First-principles data

With PET-MAD-S 1.6 (machine-learned potential), we obtain for TaVS<sub>5</sub> (tantalum vanadium sulfide) (C2/m, no. 12) (remark: without LO-TO splitting) an ω<sub>max</sub>(Γ) of 481 cm^-1. With MACE-MPA-0 (machine-learned potential), we obtain for yttrium indium oxide (R32, no. 155) (remark: without LO-TO splitting) an ω<sub>max</sub>(Γ) of 556 cm^-1. In the lab, YInO3 (P63cm) shows a highest zone-centre phonon of 611 cm⁻¹ (powder, 295 K, Raman).